First-principles data

At the HISS level, β-ZrSi (Cmcm) (+2.25% uniaxial strain along [100]) shows a density of states within about 0.2 eV of the Fermi energy of 0.222 states/eV per atom, a Fermi velocity averaged over the Fermi surface of 5.473 10⁵ m/s, an E_strain of 4.858 meV per atom and a tension-positive uniaxial stress of 4.154 GPa.

According to PBEsol, Ga2InB2P5 (R3m, rhombohedral) has an average volume per atom of 17.4 Å³ per atom.

According to MN15, Ag2GeS3 (Cc, monoclinic) ((001) plane strained biaxially by -1.5%) has a calculated electronic band gap of 3.08 eV. As measured, unstrained Ag2GeS3 (Cmc21) has a band gap of 1.98 eV (optical absorption edge).

According to PBEsol, AgScCs2F6 (Fm-3m, cubic) has an average volume per atom of 17.8 Å³ per atom.